DFT results

When CdSiN2 (space group P-6m2, #187) is calculated with r2SCAN+D3(BJ), the energy of formation is 0.63 eV per atom.
We ran PBEsol on ErYGaCd (space group F-43m, #216) and found that its density of states within about 0.2 eV of the Fermi level is 1.889 states/eV per atom, its mean Fermi velocity is 1.373 10⁵ m/s, its spin polarisation near the Fermi level is -63.47 % and its largest spin moment on one atom is 2.450 μB.
When a 2D sheet of BiSbTe3 (+1.5% biaxial strain in its plane) is calculated with PBEsol+D3 (remark: doubtful), the electron affinity is 4.58 eV.
When ordered SnS1.75Se0.25 (space group Cm, #8) (+1% uniaxial strain along [001]) is calculated with LDA, the mean electron mass is 0.31 electron masses.
When ScGaO3 (space group Cm) (-2.4% biaxial strain in the (010) plane, other dimensions held) is calculated with CHGNet 0.3.0 (machine-learned potential), the energy relative to the unstrained cell is 12.63 meV/atom and the mean in-plane stress, positive in tension is -8.223 GPa.
We ran PET-OMat-S (machine-learned potential) on Li2TaPO6 (space group R-3, #148) and found that its bulk modulus is 181 GPa.
We ran r2SCAN on α-pentatantalum trisilicide (space group I4/mcm, #140) (-1% biaxial strain in the (110) plane) and found that its strain normal to the (110) plane is 0.704 %.
We ran PET-OMat-S (machine-learned potential) on Cu2In2Bi (space group P3m1, #156) (remark: without LO-TO splitting) and found that its top optical phonon is 155 cm⁻¹.
When cubic perovskite CsCdBr3 (space group Pm-3m) is calculated with r2SCAN, the energy of formation is -1.58 eV per atom. As measured, CsCdBr3 (P63/mmc) has a formation enthalpy of -1.54 eV/atom (powder, 298.1 K, solution calorimetry).
When CuAuO2 (space group R-3m, #166) (at 8 GPa) is calculated with PBE, the calculated band gap is 0.00 eV.
When Ir3Pb (space group Pm-3m) is calculated with MACE-MPA-0 (machine-learned potential), the lowest optical phonon at the zone centre (negative if imaginary) is 54.52 cm⁻¹.
When TiRuPtAl (space group P4mm, #99) is calculated with PBEsol, the volume is 14.2 Å³ per atom.